Simulation summary

Task: estimate the PBEsol result for Au3Sn (Fm-3m) (remark: without LO-TO splitting).
Answer: ω_max(Γ) 109 cm⁻¹

Q: What does r²SCAN+rVV10 give for Ge₂In₂O₅ (P-3m1)?
A: The electron effective mass is 0.20 m₀.

Q: What does PBEsol+D3(BJ) give for trigonal Te (P3221)?
A: The volume is 29.9 Å3/atom.
Experimentally, Te (P3221) has a volume of 33.94 Å³/atom (diffraction).

Q: What does r2SCAN give for a nanosheet of HfPtSSe₃ (remark: doubtful)?
A: The conduction band minimum below the vacuum level is 4.84 eV.

Q: What does rev-vdW-DF2 give for Ge₂SbGaTe₅ (P3m1) (-1.2% biaxial strain in the (0001) plane)?
A: The strain perpendicular to the (0001) plane is 1.308 %.

Q: What does PBEsol give for AlNbO₄ (P-4m2)?
A: The length of lattice vector a is 3.377 angstrom, the lattice parameter c is 5.122 angstrom, the mass density is 5.226 g/cm^3 and the mean nearest-neighbour (NN) spacing is 1.901 angstrom.

Q: What does r2SCAN give for Ti₂Nb₃N₅ (P-6m2)?
A: The mean density of states in a window of roughly ±0.2 eV centred on E_F is 0.487 states/eV per atom.

Task: estimate the PBE result for BSbO₄ (P3₁21).
Answer: length of lattice vector a 4.757 angstrom, lattice parameter c 11.14 angstrom, mass density 4.484 g/cm^3, mean nearest-neighbour (NN) spacing 1.554 angstrom and minimum nearest-neighbour distance for B 1.483 angstrom

Task: estimate the PBEsol result for PtCu (P4/mmm).
Answer: ΔE_f -0.11 eV per atom

Q: What does PBEsol give for Pd₃Sn₂Sb₂ (Cm)?
A: The volume is 20.6 Å3/atom.

Q: What does LDA give for NiCuBC (Amm2)?
A: The mean density of states in a window of roughly ±0.2 eV centred on E_F is 0.344 states/eV per atom and the mean Fermi speed is 3.454 10⁵ m/s.

Task: estimate the vdW-DF2 result for matlockite (PbFCl) (P4/nmm) (remark: without LO-TO splitting).
Answer: ω_max(Γ) 274 cm⁻¹

Q: What does LDA give for Sn₄AsF₄Cl (Cm) (at 6 GPa)?
A: The volume is 17.0 Å3/atom.

Q: What does PET-OMAD-S+D3(BJ) (machine-learned potential) give for LiGaS₂ (Pca2₁)?
A: The ΔE_f is -1.05 eV per atom.

Q: What does PBEsol give for 4H-Si (P63/mmc)?
A: The bulk elastic modulus is 94 GPa.
Measurements on Si (cubic) find a bulk modulus of 97.6 GPa (single crystal, 298 K, from elastic constants, polynomial fit at zero pressure, picosecond acoustics).

Q: What does LDA give for NiPt (R-3m)?
A: The mean density of states in a window of roughly ±0.2 eV centred on E_F is 1.624 states/eV per atom, the mean Fermi speed is 3.200 10⁵ m/s, the spin polarisation of the electronic states near the Fermi level is -55.22 % and the highest spin moment of any atom is 0.704 μ_B.
Experiment gives Ni0.5Pt0.5 (alloy, Fm-3m) an ordered moment of 0.28 μB (for Ni, magnetic diffuse neutron scattering).